{"compound": "TiSi2C3", "space_group": "P3m1", "method": "PET-OMat-S (machine-learned potential)", "volume per atom [Å^3/atom]": 11.4}
{"compound": "AgAl", "space_group": "Cmmm", "system": "P = 2.5 GPa", "method": "DFT-LDA", "volume per atom [Å^3/atom]": 15.6, "expt.": "AgAl (R-3m) at ambient pressure: volume = 17.18 Å³/atom (diffraction)"}
{"compound": "Ba2HfZrO6", "space_group": "Fm-3m", "system": "P = 6 GPa", "method": "PET-OMAD-S (machine-learned potential)", "volume per atom [Å^3/atom]": 14.0}
{"compound": "HgZnS2", "space_group": "P3m1", "method": "GGA-PBE", "volume per atom [Å^3/atom]": 23.4}
{"compound": "Ag", "space_group": "R-3m", "method": "GFN1-xTB (tight binding)", "volume per atom [Å^3/atom]": 18.9, "expt.": "Ag (Fm-3m): volume = 17.06 Å³/atom (diffraction)"}
{"compound": "MoSi", "space_group": "Cmmm", "method": "GGA-PBEsol", "volume per atom [Å^3/atom]": 14.1}
{"compound": "HfZrSe2Te2", "space_group": "Pm", "system": "uniaxial strain ε = +1% along [010]", "method": "PBE+D3(BJ)", "volume per atom [Å^3/atom]": 26.7}
{"compound": "RuAg2", "space_group": "Fm-3m", "method": "PET-OMat-S (machine-learned potential)", "volume per atom [Å^3/atom]": 20.2}
{"compound": "Pb3CdSn2Te6", "space_group": "Cmmm", "method": "SevenNet-0 (machine-learned potential)", "volume per atom [Å^3/atom]": 33.6}
{"compound": "Hf3MoN4", "space_group": "Pmn21", "system": "uniaxial strain ε = +0.8% along [001]", "method": "PET-MAD-S 1.6 (machine-learned potential)", "volume per atom [Å^3/atom]": 11.4}
{"compound": "CaFe2Ga6Al3", "space_group": "P6/mmm", "method": "GGA-PBE", "volume per atom [Å^3/atom]": 16.9}
{"compound": "SnGe2Si5", "space_group": "P3m1", "system": "-0.8% (0001) biaxial strain", "method": "GGA-PBEsol", "volume per atom [Å^3/atom]": 21.9}
{"compound": "InGa2P3", "space_group": "P3m1", "method": "GGA-PBEsol", "volume per atom [Å^3/atom]": 21.8}
{"compound": "Ba2ZrNbO6", "space_group": "P4/mmm", "method": "SevenNet-l3i5 (machine-learned potential)", "volume per atom [Å^3/atom]": 14.9}
{"compound": "BC2N", "space_group": "Pmm2", "system": "uniaxial strain ε = +1.5% along [010]", "method": "PET-OMat-S (machine-learned potential)", "volume per atom [Å^3/atom]": 6.0}
{"compound": "SnSrHf2O6", "space_group": "P4/mmm", "system": "P = 3 GPa", "method": "GGA-PBE", "volume per atom [Å^3/atom]": 13.9}
{"compound": "alpha-Pd3Mg", "space_group": "I4/mmm", "method": "GGA-PBEsol", "volume per atom [Å^3/atom]": 14.9}
{"compound": "BaSrMo2O6", "space_group": "P4/mmm", "method": "PET-OMat-S (machine-learned potential)", "volume per atom [Å^3/atom]": 13.8}
{"compound": "W5Si3", "space_group": "I4/mcm", "system": "+1% uniaxial strain along [001]", "method": "PET-OMAD-S (machine-learned potential)", "volume per atom [Å^3/atom]": 14.3}
{"compound": "In2BPSb2", "space_group": "Imm2", "method": "GGA-PBE", "volume per atom [Å^3/atom]": 26.7}
{"compound": "HfZrO4", "space_group": "Pc", "system": "P = 7.5 GPa", "method": "GGA-PBEsol", "volume per atom [Å^3/atom]": 11.0}
{"compound": "NbAl2", "space_group": "I4/mmm", "method": "GGA-PBE", "volume per atom [Å^3/atom]": 16.5}
{"compound": "NaSrCo2F7", "space_group": "Imma", "method": "PBE+U", "volume per atom [Å^3/atom]": 13.9}
{"compound": "PdNi3", "space_group": "Cmmm", "method": "PET-OMat-S (machine-learned potential)", "volume per atom [Å^3/atom]": 12.0}
{"compound": "Nb4P2O", "space_group": "P-6m2", "system": "at 8 GPa", "method": "optB88-vdW", "volume per atom [Å^3/atom]": 15.4}
{"compound": "Cu4SnAs4", "space_group": "P-43m", "method": "r2SCAN+D3(BJ)", "volume per atom [Å^3/atom]": 20.1}
{"compound": "InAl3P2As2", "space_group": "Pm", "system": "+2.4% (001) biaxial strain", "method": "GFN1-xTB (tight binding)", "volume per atom [Å^3/atom]": 23.2}
{"compound": "HfTe2", "space_group": "P-3m1", "system": "+2% (0001) biaxial strain", "method": "PBE+rVV10L", "volume per atom [Å^3/atom]": 30.9}
{"compound": "LiO2", "space_group": "Fd-3m", "method": "WC", "volume per atom [Å^3/atom]": 16.2, "expt.": "LiO2 (Fm-3m): volume = 8.59 Å³/atom (diffraction)"}
{"compound": "B2 YZn", "space_group": "Pm-3m", "method": "DFT-LDA", "volume per atom [Å^3/atom]": 21.0, "expt.": "volume = 22.56 Å³/atom (diffraction)"}
{"compound": "Pt4Ni2Ge3", "space_group": "Amm2", "system": "+1% uniaxial strain along [001]", "method": "GGA-PBEsol", "volume per atom [Å^3/atom]": 14.3}
{"compound": "chromatite (CaCrO4)", "system": "-0.75% (001) biaxial strain", "method": "PET-OMat-S (machine-learned potential)", "volume per atom [Å^3/atom]": 14.0, "expt.": "unstrained CaCrO4 (I41/amd): volume = 13.89 Å³/atom (diffraction)"}